* Pt2GeSi (space group Pmc2_1): MACE-MPA-0 (machine-learned potential) (remark: without LO-TO splitting) highest optical phonon frequency at Γ 358 cm⁻¹
* NbLaCa2O6 (space group Fm-3m): SevenNet-l3i5 (machine-learned potential) (remark: without LO-TO splitting) highest optical phonon frequency at Γ 826 cm⁻¹
* CdI2-type NiTe2, +1.5% (10-10) biaxial strain, out-of-plane dimension fixed: PBE+D3(BJ) (remark: without LO-TO splitting) highest optical phonon frequency at Γ 216 cm⁻¹
* D022 Al3Ti: PET-OMat-S (machine-learned potential) (remark: without LO-TO splitting) highest optical phonon frequency at Γ 340 cm⁻¹
* NiNbSi (space group F-43m): PET-OMat-S (machine-learned potential) (remark: without LO-TO splitting) highest optical phonon frequency at Γ 296 cm⁻¹
* Pd2CaAs2 (space group I4/mmm), +3% equibiaxial strain in (001): SevenNet-l3i5 (machine-learned potential) (remark: without LO-TO splitting) highest optical phonon frequency at Γ 236 cm⁻¹
* InN, under +3.6% shear between [0001] and [1-100]: GFN1-xTB (tight binding) (remark: without LO-TO splitting) highest optical phonon frequency at Γ 432 cm⁻¹; vs lab value: InN (F-43m): highest zone-centre phonon = 457 cm⁻¹ (film, Raman scattering)
* Al2GaY3N6 (space group P3m1): PET-OMat-S (machine-learned potential) (remark: without LO-TO splitting) highest optical phonon frequency at Γ 763 cm⁻¹
* L12 Al3Y: PBEsol (remark: without LO-TO splitting) highest optical phonon frequency at Γ 299 cm⁻¹
* CGeSi14 (space group P-42m): PET-MAD-S 1.6 (machine-learned potential) (remark: without LO-TO splitting) highest optical phonon frequency at Γ 617 cm⁻¹
* SiGe (space group Pmma), +3% equibiaxial strain in (010): PBEsol (remark: without LO-TO splitting) highest optical phonon frequency at Γ 439 cm⁻¹; vs lab value: Si0.5Ge0.5 (diamond-type random alloy, Fd-3m): highest zone-centre phonon = 490 cm⁻¹ (film, 300 K, Raman scattering)
* Lu3AsSe3 (space group R3m): PET-OMat-S (machine-learned potential) (remark: without LO-TO splitting) highest optical phonon frequency at Γ 190 cm⁻¹
* GaSb, sheet: PET-OMat-S (machine-learned potential) (remark: without LO-TO splitting) highest optical phonon frequency at Γ 236 cm⁻¹
* MoW3 (space group Fm-3m), on the lattice of Nb3Mo: r2SCAN (remark: without LO-TO splitting) highest optical phonon frequency at Γ 192 cm⁻¹
* B2 LiMg (space group Pm-3m): CHGNet 0.3.0 (machine-learned potential) (remark: without LO-TO splitting) highest optical phonon frequency at Γ 247 cm⁻¹
* AlGa2In3P6 (space group C2): PBEsol (remark: without LO-TO splitting) highest optical phonon frequency at Γ 410 cm⁻¹
* MoWS2Se2 (space group P-6m2), -0.5% equibiaxial strain in (0001): PBE+D3(BJ) (remark: without LO-TO splitting) highest optical phonon frequency at Γ 458 cm⁻¹
* rock-salt ZrN (space group Fm-3m): vdW-DF-cx (remark: without LO-TO splitting) highest optical phonon frequency at Γ 497 cm⁻¹
* Ti2SrPbO6 (space group P4mm): PBEsol (remark: without LO-TO splitting) highest optical phonon frequency at Γ 762 cm⁻¹
* IrCuAl4 (space group P4/mmm): MACE-MPA-0 (machine-learned potential) (remark: without LO-TO splitting) highest optical phonon frequency at Γ 350 cm⁻¹
* Al5P3As2 (space group I-4m2): PBE (remark: without LO-TO splitting) highest optical phonon frequency at Γ 445 cm⁻¹
* Ru2BiRbO6 (space group P4/mmm): MACE-MPA-0 (machine-learned potential) (remark: without LO-TO splitting) highest optical phonon frequency at Γ 700 cm⁻¹
* C, isolated sheet, biaxially strained in plane by +1.6%: PBE (remark: without LO-TO splitting) highest optical phonon frequency at Γ 1472 cm⁻¹
* MgGeN2 (space group R3m): PBE (remark: without LO-TO splitting) highest optical phonon frequency at Γ 794 cm⁻¹
* InSc2YN4 (space group I-4m2): PBEsol (remark: without LO-TO splitting) highest optical phonon frequency at Γ 509 cm⁻¹
* Sr2ScTaO6 (space group Pmm2): MACE-MPA-0 (machine-learned potential) (remark: without LO-TO splitting) highest optical phonon frequency at Γ 786 cm⁻¹
* HgCdS2 (space group P3m1), -3.6% equibiaxial strain in (10-10): PET-OMAD-S (machine-learned potential) (remark: without LO-TO splitting) highest optical phonon frequency at Γ 303 cm⁻¹
* CoAgCu4 (space group Cm): PET-OMat-S (machine-learned potential) (remark: without LO-TO splitting) highest optical phonon frequency at Γ 238 cm⁻¹
* WTiC (space group P3m1): PET-OMat-S (machine-learned potential) (remark: without LO-TO splitting) highest optical phonon frequency at Γ 669 cm⁻¹
* NiCoFe (space group Amm2): EAM (force field) (remark: without LO-TO splitting) highest optical phonon frequency at Γ 303 cm⁻¹
* NaBaTiBiO6 (space group F-43m): PBE (remark: without LO-TO splitting) highest optical phonon frequency at Γ 727 cm⁻¹
* Ga2InAs3 (space group I-4m2), +1.6% equibiaxial strain in (001): CHGNet 0.3.0 (machine-learned potential) (remark: without LO-TO splitting) highest optical phonon frequency at Γ 181 cm⁻¹